At the TPSS level, a neutral Ti antisite on the W site in TiNbWAl [F-43m] (32-atom supercell, referenced to the pure elements) (remark: doubtful: it includes the strain energy of another functional's geometry) shows a defect formation enthalpy ΔH_f of 0.34 eV.
According to HSE06, CsIO₃ (cesium iodate) [Pmn2₁] has a theoretical VBM–CBM gap of 4.22 eV. Experimentally, CsIO3 (R3m) has a band gap of 4.2 eV (powder).
According to PBEsol, Al substituting for Zn (next to 4 Au and 4 Zn) in ZrAuZn2 [F-43m] (1 in 16) has a density of states N(E) averaged over approximately E_F ± 0.4 eV of 0.356 states/eV per atom.
According to LDA, a (100)-oriented surface of SrScIn [P4/nmm] (12.3 Å thick layer) (remark: doubtful: the gap is so narrow that the bands may be crossed or inverted) has a theoretical VBM–CBM gap of 0.02 eV.
According to r²SCAN, an O-for-C substitution in P-Ti₃AlC (1 in every 8 substituted) has an a-axis length of 4.159 Å, a mean dopant-site bond length (CN = 6) of 2.082 Å and a volumetric strain based on volume per atom of -0.578 %.
According to LDA, the (11-20) surface of CoAgCu5 [R3m] (6.5 Å film) (remark: doubtful: it includes the strain energy of another functional's geometry) has a surface energy per unit area of 2.15 J/m^2.
According to HISS, a (010)-oriented surface of LaYIrGa [Amm2] (6.2 Å thick layer) has a WF of 3.13 eV.
According to r²SCAN, Cd₈La₂LiZn [Pmm2] has a theoretical VBM–CBM gap of 0.00 eV.
According to HSE06, Co₄Cu₃PtNi₆ [P1] (remark: doubtful: it includes the strain energy of another functional's geometry) has an E_mix (ref. Co₂Pt₂Ni₃ and Co₂Cu₂Ni₃, both C2/m) of -12.40 meV atom⁻¹.
At the PBEsol+DMFT level, the (110) surface of Mn2As2O7 [C2/m] (5.2 Å film) (remark: not the ground state) shows a largest lasting magnetic moment of any d shell in the paramagnetic regime of 4.870 μB and a largest instantaneous d-shell magnetic moment of 4.883 μB.
At the PBEsol+DMFT level, a Cr-for-Ge substitution in GeSe₂ (germanium diselenide) [I-42d] (1 in every 10 substituted) shows a largest lasting magnetic moment of any d shell in the paramagnetic regime of 2.282 μB and a largest instantaneous d-shell magnetic moment of 2.725 μB.
According to r²SCAN, a (010)-oriented surface of ordered ZnGa₁.₅Al₁.₅ [Immm] (9.9 Å thick layer) has an avg. NN distance r_NN of 2.800 Å, an extent of the slab's atomic coordinates along the surface normal of 8.412 Å and a smallest interatomic separation of 2.769 Å.